When Sr2CuTeO6 (space group I4/m) ((001) biaxial strain, ε = +1.6%) is calculated with PBEsol, the calculated band gap is 0.00 eV.
We ran PBEsol on AgInO$_2$ (space group R$\bar{3}$m, #166) (at 20 GPa) and found that its calculated band gap is 0.00 eV. Experiment gives AgInO2 (3-layer polytype, R-3m) at ambient pressure a band gap of 2.05 eV (powder, diffuse reflectance).
When LiAsF$_6$ (space group R$\bar{3}$, #148) is calculated with PBEsol, the calculated band gap is 5.29 eV.
We ran HSE06 on Pb$_2$ZrTiO$_6$ (space group P4mm, #99) and found that its calculated band gap is 3.06 eV.
We ran HSE06 on a 2D form of PbSnO$_2$ (-1.5% uniaxial strain along a shortest lattice vector) and found that its calculated band gap is 3.32 eV.
We ran vdW-DF-cx on Ga$_5$AlAs$_6$ (space group Cm, #8) (+1% biaxial strain in the (001) plane) and found that its calculated band gap is 0.42 eV.
When SrAl$_2$ZrO$_6$ (space group P4/mmm, #123) is calculated with HSE06@PBE, the calculated band gap is 3.65 eV.
We ran PBEsol on ordered In0.5Ga0.5AlSe3 (space group R3, #146) and found that its calculated band gap is 0.19 eV.